DFT results

DFT (r2SCAN) gives BN (space group F-43m, cubic) (+1.2% uniaxial strain along [001]) a calculated band gap of 4.86 eV. In experiments on unstrained BN (zincblende, F-43m), the band gap is 6.4 eV (300 K, indirect).
r²SCAN+D3(BJ)-ATM+SOC gives In3MgBa (space group I-4m2, tetragonal) (-0.5% biaxial strain in the (001) plane) a calculated band gap of 0.00 eV.
mBEEF predicts that Sc2LaNO2 (space group P-3m1, trigonal) has a calculated band gap of 0.00 eV.
DFT-PBEsol gives InZr2C MAX phase a calculated band gap of 0.00 eV.
hybrid DFT (HSE06) predicts that Sn2Ca2SiP (space group P4mm, tetragonal) has a calculated band gap of 0.00 eV.
hybrid DFT (HSE06) predicts that ZnCuSr2O4 (space group P4/mmm, tetragonal) (+1% biaxial strain in the (001) plane) has a calculated band gap of 0.00 eV.
hybrid DFT (HSE06) predicts that Al2PSb (space group Pmc2_1, orthorhombic) (at 6 GPa) has a calculated band gap of 1.41 eV.
DFT-PBEsol predicts that GaCoMn2 (space group F-43m, cubic) (+3.6% biaxial strain in the (001) plane) (remark: doubtful) has a calculated band gap of 0.00 eV. Measurements on unstrained GaCoMn2 (F-43m) find a band gap of 0 eV (metallic, no gap).